Formula, Space group, System, Method, Volume [Å³/atom], experimental value
RhCoMnHf, F-43m, -, DFT-PBEsol, 14.4, -
NiPt2Pd3Fe2, Amm2, -, MACE-MPA-0 (machine-learned potential), 14.2, -
Bi2ScS4I, C2/m, -, DFT-PBEsol, 25.3, -
Zn3AuPdNi, I4/mmm, (110)-plane biaxial strain: +0.75%, PET-OMAD-S (machine-learned potential), 13.5, -
CO2-III, -, at p = 4 GPa, PET-OMat-S+D3(BJ) (machine-learned potential), 11.9, "CO2 (Pa-3) at ambient pressure: volume 14.82 Å³/atom (150 K, diffraction)"
SrB2PbS6, R-3, -, MACE-MPA-0 (machine-learned potential), 24.4, -
C12H8AuN5O3, C2, (001)-plane biaxial strain: +0.75%, r2SCAN+D3(BJ), 11.3, -
CrTa2, I4/mmm, uniaxial [110] strain of +1%, SCAN, 15.6, -